* LiAgF4 in C2/c, monoclinic: DFT-r2SCAN theoretical band gap E_g 1.8 eV
* vanadium disilicide in Fddd, orthorhombic, (111) slab: DFT-r2SCAN work function 4.5 eV; vs measured: VSi2 (P6422): work function 4.63 eV (photoemission in ultrahigh vacuum)
* YNbB4 in Pmmm, (010) surface: DFT-r2SCAN surface formation energy 2.7 J m⁻²
* Sn2Sb2Se5 in P-3m1, trigonal: HSE06+D3 magnetization M 0.0 Bohr magnetons per atom
* tetragonal sodium thiophosphate, (100) slab: r²SCAN+rVV10 surface formation energy 0.4 J m⁻²
* CuGe2O5 in Pnma: DFT-HSE06 theoretical lowest direct bandgap 4.33 eV, density 3.98 g/cm3, E_hull (compound itself excluded from the hull) -5 meV/atom
* Pt3SnO8 in R-3m, rhombohedral, temperature: 300: DFT-r2SCAN κ_ph ∥ c (300 K, BTE, r2SCAN) 51.49 W/m·K
* CaLaAlSiO6 in F-43m: DFT-r2SCAN theoretical band gap E_g 4.9 eV
* Bi3S4Br in C2/m: DFT-r2SCAN theoretical band gap E_g 1.2 eV
* β-Ge3N4 in P63/m: DFT-r2SCAN r2SCAN full-QHA average linear CTE at 300 K 1.6 ×10⁻⁶ K⁻¹, absolute ratio of negative- to positive-Grüneisen mode contributions to thermal expansion at 300 K, calculated with r²SCAN 24 %
* Li4NiGa2 in R-3m, rhombohedral: DFT-r2SCAN magnetization M 0.0 Bohr magnetons per atom
* GdYO2Se in P3m1: DFT-r2SCAN formation energy per atom -3.4 eV/atom
* LiFe2AlRh2O8 in P43212: r²SCAN+U magnetization M 0.0 Bohr magnetons per atom
* Cs2CdTiO4 in I-4, tetragonal: a fit to the RPA's screening (on r²SCAN's bands) inverse screening length 1.30 Å⁻¹
* Ba2CuAu in P6_3/mmc, hexagonal: DFT-r2SCAN magnetization M 0.0 Bohr magnetons per atom
* In9O8 in Fm-3m: DFT-r2SCAN volume 17 Å³/atom
* Mg3Zr8N11 in R-3m, rhombohedral: DFT-r2SCAN e-ph-limited resistivity at 300 K, minimised over current direction 37.83 μΩ-cm, ratio of the largest to the smallest principal resistivity 42.52, Ziman resistivity ρ_e-ph at T = 77 K (r²SCAN) 5.57 μΩ-cm, temperature coefficient of the phonon-limited resistivity at 300 K in r2SCAN 0.422 % per K, Drude relaxation time at 300 K (r2SCAN) 4.8 fs, r2SCAN plasma frequency 4.28 eV
* Sc3In3Te4I4 in R3m, rhombohedral, (01-15) slab: r²SCAN+rVV10 surface formation energy 0.2 J m⁻²
* TiCoB4 in Pbam: DFT-r2SCAN magnetization M 0.0 Bohr magnetons per atom
* CsRbAl6Ge2Sb4 in C2/c, monoclinic: DFT-r2SCAN Λ at κ_cum/κ_L = 0.5 (r2SCAN phonon BTE, 300 K) 28.7 nm, r2SCAN BTE 4ph share of heat-carrying phonon scattering at T = 300 K 9.0 %
* TlCuO in P21/m: AMSET without the carriers' screening of phonons (r²SCAN's bands fitted to HSE06's, with spin-orbit coupling) AMSET-calculated electron mobility μ_e at 900 K 6 cm² V⁻¹ s⁻¹, maximum n-type power factor at 900 K (AMSET) 9.8 μW/(cm K²), thermoelectric power from AMSET for 10¹⁹ electrons/cm³ at 900 K -463 μV/K, zT_max (n-type, 900 K, assumed κ_lat) 0.61, AMSET electron mobility along the second-best axis at 900 K 7 cm² V⁻¹ s⁻¹, electron POP scattering rate at 900 K (undoped crystal) 367.4 per ps
* KNaGa2BiSb7 in Pmn21, (001) surface: r²SCAN+rVV10 surface formation energy 0.5 J m⁻²
* Hf7TiO16 in P1: G0W0 from r²SCAN G₀W₀ valence-band complexity factor 1.4, G0W0 hole effective mass along the lightest direction 1.24 m_0, maximum directional hole effective mass (G₀W₀) 7.03 m_0, assured N_v*K* for holes from single-shot GW 1.4, assured G0W0 hole DOS effective mass 2.62 m_0
* Sc5SiTe5 in C2/m: r²SCAN+rVV10 incompressibility 60 GPa